First-principles data

formula; symmetry; system; theory; remark; result; expt.
Mo₂Ag₂Cu; I4mm, No. 107; at a pressure of 8 GPa; PBEsol; -; density of states within about 0.2 eV of the Fermi energy 0.657 states/eV per atom; -
Ga₄PSb₃; Cm, No. 8; (001) in-plane biaxial strain of -0.8%; HSE06; -; "strain energy per atom 1.265 meV/atom; average in-plane normal stress (+ tensile, − compressive) -0.963 GPa"; -
Au2TeS; Cmc21; -; r2SCAN; doubtful: it relaxed to a cell whose proportions differ from the given one's by over 8%; B0 31 GPa; -
SiGe; P6̄m2, No. 187; -; CHGNet 0.3.0 (machine-learned potential); -; energy difference ΔE with respect to the zincblende phase 2.06 meV/atom; -
Hf₄CuGa; I422, No. 97; -; r2SCAN; without LO-TO splitting; highest optical phonon frequency at Γ 267 cm⁻¹; -
MoPdGeSi; Pmn21; -; r²SCAN+D3(BJ)-ATM; -; formation energy -0.18 eV atom⁻¹; -
dibismuth tetroxide (BiO₂); C2/c, No. 15; -; HSE06; -; calculated band gap Eg 2.35 eV; optical gap = 2.0 eV (at an unstated temperature)
V₄LiCuC₂; P6̄m2, No. 187; -; r2SCAN; -; formation energy -0.24 eV atom⁻¹; -
TaNbWCu3; Pm; -; SG4; -; calculated band gap Eg 0.00 eV; -
YAgTe₂; P2/m, No. 10; -; rMS-RPBEl; -; calculated direct band gap 1.250 eV; -
CuAl₃As₂Se₂; P4̄m2, No. 115; -; PET-OMAD-S (machine-learned potential); without LO-TO splitting; highest optical phonon frequency at Γ 388 cm⁻¹; -
La6AsP3Se2; C2; -; SevenNet-0 (machine-learned potential); -; "transverse elastic wave velocity in the polycrystal 2.271 km s⁻¹; elastic Debye temperature θD 248.1 K"; -
LuSc₂In₂N₅; Imm2, No. 44; -; PET-OMat-S (machine-learned potential); -; cell volume per atom 12.5 Å³ per atom; -
Cd₄S₃Te; Cmmm, No. 65; -; SevenNet-0 (machine-learned potential); -; formation energy -0.41 eV atom⁻¹; -
silicon(IV) sulfide (SiS₂); C222₁, No. 20; -; r2SCAN; -; cell volume per atom 24.0 Å³ per atom; SiS2 (I-42d): volume = 21.34 Å³/atom (diffraction)
TaN₂F₄; P1̄, No. 2; uniaxial [001] strain of -3%; HSE12s; -; density of states within about 0.2 eV of the Fermi energy 0.683 states/eV per atom; -